First-principles data

formula & space group & system & method & remark & formation energy [eV per atom] & experimental value \\
\hline
orthorhombic YSc$_{3}$AlInP$_{6}$ & Pmm2 & - & DFT-PBEsol & - & -0.98 & - \\
AlGa4As5 & I-4 & - & revTPSS & - & -0.34 & - \\
rhombohedral EuNb$_{3}$W$_{3}$Sn$_{5}$ & R$\bar{3}$m & - & PBE+U & - & -0.02 & - \\
ZrTiO2S2 & Cmmm & - & DFT-PBE & - & -2.08 & - \\
hexagonal SrZn$_{5}$ & P6/mmm & - & WC & - & -0.22 & - \\
monoclinic ZrTa$_{2}$NbN$_{4}$ & P2/m & - & MACE-MPA-0 (machine-learned potential) & - & -1.14 & - \\
PbFeCO2 & P4/mmm & - & vdW-DF-C09 & - & -0.25 & - \\
VWMoS$_{6}$ & - & two-dimensional structure & vdW-DF-C09 & - & -1.05 & - \\
tetragonal ordered Hf$_{0.5}$Zr$_{0.5}$O$_{2}$ & P$\bar{4}$m2 & - & DFT-PBE & - & -3.47 & - \\
tetragonal Hf$_{3}$GeO$_{8}$ & P$\bar{4}$m2 & - & DFT-r2SCAN & doubtful: it includes the strain energy of another functional's geometry & -3.21 & - \\
triclinic Fe$_{4}$Ta$_{2}$O$_{9}$ & P1 & - & PBE+U & - & -2.39 & - \\
trigonal ordered Hf$_{0.5}$Zr$_{0.5}$Se$_{2}$ & P$\bar{3}$m1 & - & rev-vdW-DF2 & - & -1.36 & - \\
hexagonal Ga$_{2}$AlBN$_{4}$ & P$\bar{6}$m2 & - & DFT-r2SCAN & doubtful: it includes the strain energy of another functional's geometry & -0.08 & - \\
tetragonal Ta$_{3}$SbS$_{10}$ & P4mm & - & PET-OMat-S (machine-learned potential) & - & -0.29 & - \\
rhombohedral In$_{3}$Al$_{4}$NAs$_{6}$ & R3m & - & DFT-r2SCAN & - & -0.35 & - \\
trigonal PbGeI$_{6}$ & P312 & - & PBE+D3(BJ) & - & -0.59 & - \\
trigonal ordered Cd$_{0.5}$Zn$_{0.5}$O & P3m1 & - & SevenNet-l3i5 (machine-learned potential) & - & -1.18 & - \\
GaInO3 & R3c & - & MACE-MPA-0+D3(BJ) (machine-learned potential) & - & -1.92 & - \\
orthorhombic Na$_{2}$Mg$_{2}$GeSe & Pmm2 & - & PBE+D3 & doubtful: it includes the strain energy of another functional's geometry & -0.46 & - \\
trigonal ordered Ta$_{0.25}$Nb$_{0.75}$Te$_{2}$ & P3m1 & - & PBE+D3(BJ) & - & -0.42 & - \\
CaPdCoSb2 & P-4m2 & - & PET-OMat-S (machine-learned potential) & - & -0.44 & - \\
trigonal SnSi$_{2}$CGe$_{2}$ & P3m1 & - & vdW-DF-C09 & - & 0.28 & - \\
rutile WO2 & P42/mnm & - & DFT-PBE & - & -1.85 & WO2 (P21/c): formation enthalpy -589.6 kJ/mol, or -2.037 eV/atom (298 K, Kubaschewski thermochemical tables) \\
monoclinic ordered Mg$_{2}$Zr$_{0.5}$Ti$_{0.5}$O$_{4}$ & C2/m & - & DFT-PBE & - & -2.82 & - \\